Computed values

Calculations on Ga2Te2Se (I4_1md) with PET-OMat-S (machine-learned potential) yield a volume of 36.2 Å³/atom.

Calculations on zinc-blende cadmium(II) selenide (F-43m) (-2.4% [111] uniaxial strain) with PET-OMat-S (machine-learned potential) yield a volume of 29.6 Å³/atom. In the lab, unstrained CdSe (P63mc) shows a volume of 28.05 Å³/atom (diffraction).

Calculations on CdHgSSe (P6_3mc) with LDA yield a volume of 26.1 Å³/atom.

Calculations on SnBi12O20 (I23) with r2SCAN yield a volume of 16.4 Å³/atom.